{"formula": "ferroelectric LiNbO3", "sg": "R3c", "case": "on the r2SCAN structure", "xc": "DFT-PBEsol", "remark": "on the structure from r²SCAN, of the electrons alone, at long wavelengths", "n": 2.32, "birefringence": 0.0558, "experiment": "refractive index 2.21 (at 1550 nm), size of the birefringence 0.0898 (single crystal, at 650 nm)"}
{"formula": "LaPO4", "sg": "P21/c", "case": "on the r2SCAN+D4 structure", "xc": "DFT-r2SCAN", "remark": "of the electrons alone, at long wavelengths", "n": 1.83, "birefringence": 0.0576, "experiment": "refractive index 1.787 (monazite, at 589 nm, middle principal value)"}
{"formula": "rock-salt strontium sulphide", "case": "structure from r2SCAN with the rVV10 vdW correction", "xc": "r²SCAN+rVV10 with independent particles and r²SCAN+rVV10's gap, at long wavelengths", "n": 2.14, "birefringence": 0.000, "experiment": "refractive index 2.11 (at 590 nm)"}
{"formula": "1:2 ordered perovskite barium magnesium niobium oxide", "xc": "DFT-r2SCAN", "remark": "of the electrons alone, at long wavelengths", "n": 2.11, "birefringence": 0.0317}
{"formula": "BaGa2Si2O8", "sg": "C2/c", "xc": "PBE0", "remark": "of the electrons alone, at long wavelengths", "n": 1.61, "birefringence": 0.0149}
{"formula": "DyFeO3", "sg": "Pnma", "xc": "DFT-PBEsol", "remark": "of the electrons alone, at long wavelengths", "n": 3.91, "birefringence": 0.406, "experiment": "size of the birefringence 0.034 (orthorhombic perovskite, at 633 nm)"}
{"formula": "wulfenite (lead(II) molybdate)", "sg": "I4_1/a", "xc": "revPBE+D3", "remark": "D3 may have made this false; of the electrons alone, at long wavelengths", "n": 2.26, "birefringence": 0.0934, "experiment": "refractive index 2.36 (at 632.8 nm), size of the birefringence 0.122 (wulfenite, at 589 nm)"}
{"formula": "α-nitrate of potash", "xc": "HSEsol", "remark": "of the electrons alone, at long wavelengths", "n": 1.43, "birefringence": 0.154, "experiment": "refractive index 1.335 (at 589 nm, lower of two listed indices), size of the birefringence 0.17 (orthorhombic nitre, at 589 nm)"}
{"formula": "α-SnS", "sg": "Pnma", "xc": "BLYP", "remark": "of the electrons alone, at long wavelengths", "n": 2.65, "birefringence": 0.472, "experiment": "SnS (Pnma): refractive index 3.6 (single crystal, doped, infrared reflectivity)"}
{"formula": "scheelite-type strontium molybdate(VI)", "sg": "I4_1/a", "xc": "revPBE", "remark": "of the electrons alone, at long wavelengths", "n": 1.85, "birefringence": 0.00340, "experiment": "refractive index 1.91 (at 589 nm)"}
{"formula": "ZnWO4 (zinc tungsten oxide)", "sg": "P2/c", "xc": "HSEsol", "remark": "of the electrons alone, at long wavelengths", "n": 2.13, "birefringence": 0.135, "experiment": "refractive index 2.19 (single crystal, at 633 nm)"}
{"formula": "wurtzite CdS", "sg": "P63mc", "xc": "r²SCAN+D3", "remark": "of the electrons alone, at long wavelengths", "n": 2.32, "birefringence": 0.0144, "experiment": "refractive index 2.34 (single crystal, typical approximate value), size of the birefringence 0.017 (single crystal, at 1400 nm)"}
{"formula": "zabuyelite (Li2CO3)", "sg": "C2/c", "xc": "DFT-PBE", "remark": "of the electrons alone, at long wavelengths", "n": 1.54, "birefringence": 0.159, "experiment": "refractive index 1.43 (monoclinic, at 589 nm, lower of two listed values)"}
{"formula": "SmScO3 (samarium scandium oxide)", "sg": "Pnma", "case": "structure relaxed at the r²SCAN level", "xc": "r²SCAN with independent particles and HSE06's gap, at 589 nm", "n": 2.05, "birefringence": 0.0534, "experiment": "SmScO3 (Pnma): refractive index 2.07 (film, ellipsometry at 400 nm)"}
{"formula": "Sr3Cr2O8", "sg": "R-3m", "case": "on the r2SCAN+U structure", "xc": "DFT-HSE06", "remark": "on the structure from r²SCAN+U, of the electrons alone, at long wavelengths", "n": 1.92, "birefringence": 0.0143}
{"formula": "sylvite (muriate of potash)", "xc": "r²SCANh", "remark": "of the electrons alone, at long wavelengths", "n": 1.49, "birefringence": 0.000, "experiment": "refractive index 1.4904 (at 589 nm)"}
{"formula": "tetragonal cadmium diphosphide", "case": "structure relaxed at the r²SCAN level", "xc": "r²SCAN with independent particles and HSE06's gap, at long wavelengths", "n": 2.91, "birefringence": 0.0589, "experiment": "refractive index 3.281 (single crystal, at 632.8 nm, along c, 293 K)"}
{"formula": "tremolite Ca2Mg5Si8O22(OH)2", "xc": "revPBE", "remark": "of the electrons alone, at long wavelengths", "n": 1.64, "birefringence": 0.0397, "experiment": "refractive index 1.61 (tremolite, at 589 nm, mean index), size of the birefringence 0.026 (tremolite, at 589 nm)"}
{"formula": "BaLa2ZnO5", "sg": "I4/mcm", "xc": "DFT-HSE06", "remark": "of the electrons alone, at long wavelengths", "n": 2.04, "birefringence": 0.0209}
{"formula": "hexagonal gallium monosulfide", "case": "structure from r2SCAN with the rVV10 vdW correction", "xc": "r²SCAN+rVV10 with independent particles and G0W0's gap, at 589 nm", "n": 2.54, "birefringence": 0.0343, "experiment": "refractive index 2.715 (at 633 nm)"}
{"formula": "rutile magnesium difluoride", "sg": "P4_2/mnm", "case": "structure relaxed at the r²SCAN level", "xc": "r²SCAN with independent particles and HSE06's gap, at long wavelengths", "n": 1.37, "birefringence": 0.0127, "experiment": "refractive index 1.39 (at 500 nm, wavelength approximate), size of the birefringence 0.012 (single crystal, at 589.3 nm)"}
{"formula": "orthorhombic cesium lead tribromide", "xc": "r²SCAN0", "remark": "of the electrons alone, at long wavelengths", "n": 1.94, "birefringence": 0.0323}
{"formula": "trigonal elemental selenium", "xc": "B3LYP", "remark": "it relaxed far from the starting structure; of the electrons alone, at long wavelengths", "n": 2.04, "birefringence": 0.869, "experiment": "refractive index 3 (at 589 nm, in the basal plane, 298 K), size of the birefringence 1.04 (trigonal)"}
{"formula": "spinel CdCr2S4", "sg": "Fd-3m", "xc": "RPBE", "remark": "of the electrons alone, at long wavelengths", "n": 3.12, "birefringence": 0.000, "experiment": "refractive index 2.97 (spinel, at 1500 nm, 298 K, ellipsometry)"}
{"formula": "scheelite-type BaWO4", "sg": "I41/a", "xc": "PBE+D3", "remark": "of the electrons alone, at long wavelengths", "n": 1.85, "birefringence": 0.000225, "experiment": "refractive index 1.84"}
{"formula": "scheelite strontium tungsten oxide", "xc": "DFT (LDA)", "remark": "of the electrons alone, at long wavelengths", "n": 1.94, "birefringence": 0.0186, "experiment": "refractive index 1.8678 (scheelite, single crystal, at 808 nm, along c, minimum deviation prism)"}
{"formula": "CaV2O6", "sg": "C2/m", "xc": "HSEsol", "remark": "of the electrons alone, at long wavelengths", "n": 1.84, "birefringence": 0.171}
{"formula": "K2Mo3O10 (dipotassium trimolybdate)", "sg": "C2/c", "xc": "r²SCAN0", "remark": "of the electrons alone, at long wavelengths", "n": 1.71, "birefringence": 0.0692}
{"formula": "Bi2O2Se (bismuth oxyselenide)", "sg": "I4/mmm", "xc": "DFT-r2SCAN", "remark": "of the electrons alone, at long wavelengths", "n": 3.31, "birefringence": 0.414}
{"formula": "CsCl-type caesium iodide", "xc": "PBE+D3", "remark": "of the electrons alone, at long wavelengths", "n": 1.83, "birefringence": 0.000, "experiment": "refractive index 1.7876 (at 589.3 nm)"}
{"formula": "olivine lithium magnesium orthophosphate", "xc": "HSE06+D3", "remark": "of the electrons alone, at long wavelengths", "n": 1.60, "birefringence": 0.0197}
{"formula": "B2 thallous chloride", "xc": "DFT-r2SCAN", "remark": "of the electrons alone, at long wavelengths", "n": 2.22, "birefringence": 0.000, "experiment": "refractive index 2.247 (cubic, at 589 nm)"}